First-principles data

Compound; Symmetry; System; Functional; Remark; Result; measured
SnGeMo2O8; Imm2; -; SCAN; not the ground state; magnetic moment 0.33 μB/atom; -
CdMgZnTe3; Cm; -; HSE06 hybrid DFT; doubtful: it includes the strain energy of another functional's geometry; ΔE_mix vs. Imm2 CdZn2Te3 and Imm2 CdMg2Te3 4.983 meV/atom; -
hexagonal Pd2Ge; P-62m; +2% biaxial strain in the (0001) plane; r2SCAN meta-GGA; -; computed VBM–CBM gap 0.00 eV; -
ceria (CeO2); Fm-3m; ε_biax = -4.5% in the (110) plane; HSE06 hybrid DFT; -; computed VBM–CBM gap 3.56 eV; unstrained CeO2 (fluorite, Fm-3m): band gap = 3.25 eV (powder, diffuse reflectance)
ordered chalcopyrite ZnSnP2; -; uniaxial strain ε = +0.8% along [001]; DFT-LDA; -; volume per atom 21.7 A^3/atom; -
B2NP; R3m; +1.5% (0001) biaxial strain, out-of-plane dimension fixed; GGA-PBEsol; -; computed Eg^dir 1.223 eV; -
TaIrPtAl; R3m; -; HSE06 hybrid DFT; doubtful: it relaxed to a cell whose proportions differ from the given one's by over 8%; volume per atom 15.6 A^3/atom; -
Cd4ZnTe5; Imm2; -; PET-MAD-S 1.6 (machine-learned potential); -; volume per atom 33.8 A^3/atom; -
BSi2As; I-42d; -; HSEsol+SOC; -; computed Eg^dir 0.525 eV; -
K2FeGeTe4; I-42m; -1% uniaxial strain along [001]; HSE06 hybrid DFT; doubtful: the cell isn't fully relaxed; computed VBM–CBM gap 0.85 eV; -
ordered SrSe0.4S0.4Te0.2; Cm; -; DD-r²SCANH; -; computed VBM–CBM gap 3.73 eV; -
LaFeGa5; P4/mmm; -; PBEsol+DMFT; not the ground state; "maximum dynamically screened moment of a d shell in the paramagnetic state 0.530 Bohr magnetons; largest equal-time local magnetic moment of any d shell 1.832 Bohr magnetons; quasiparticle mass enhancement 1.429"; -
V5In; Cmmm; on the lattice of V5Al; DFT-LDA; -; electronic DOS in a window of about ±0.2 eV centered on the Fermi energy 0.847 states/eV per atom; -
ordered Sr0.5Ca0.5O; I41/amd; -; revTPSS; -; average electron effective mass 0.53 m_e; -
Y4Al3N7; R3m; -; r2SCAN meta-GGA; -; ΔHf -1.48 eV/atom; -
TiGeN2O; Cc; -; HSE06 hybrid DFT; -; volume per atom 15.3 A^3/atom; -
ordered Cd0.5Zn0.5S0.875Se0.125; P3m1; -; r²SCAN+D4+SOC; -; computed VBM–CBM gap 1.14 eV; -
CsAgPo; P4/nmm; -; SOGGA; -; ΔHf -0.44 eV/atom; -
BaBi2Se4; R-3m; cell parameters taken from BaBi2S4; HSE06 hybrid DFT; -; computed Eg^dir 1.015 eV; -
CaMgPd2Si2; P-3m1; cell parameters taken from CaMgPd2Ga2; r2SCAN meta-GGA; -; "average nearest-neighbour interatomic distance 2.696 Å; average distance from the Si site to its 10 nearest neighbors 2.859 Å"; -
ordered Ag2Si0.5Ge0.5Se3; Cm; -; DFT-LDA; doubtful: it includes the strain energy of another functional's geometry; ΔHf -0.10 eV/atom; -
YZr2Au; P4mm; cell parameters taken from YZr2Ni; HISS+SOC; -; computed VBM–CBM gap 0.00 eV; -
Y2ZrZn; P4mm; -; r2SCAN meta-GGA; -; "electronic DOS in a window of about ±0.2 eV centered on the Fermi energy 1.340 states/eV per atom; average band velocity magnitude at EF 1.989 10⁵ m/s; direction-averaged ωp 2.807 eV; intraband plasma energy for polarisation parallel to the basal plane 3.016 eV; intraband plasma energy for polarisation parallel to the c axis 2.333 eV; directionally averaged resistivity–mean free path product 13.49 10⁻¹⁶ Ω m²"; -
ordered Ba0.5Ca0.5MoO4; I-4; -; DFT-LDA; -; ΔHf -2.86 eV/atom; -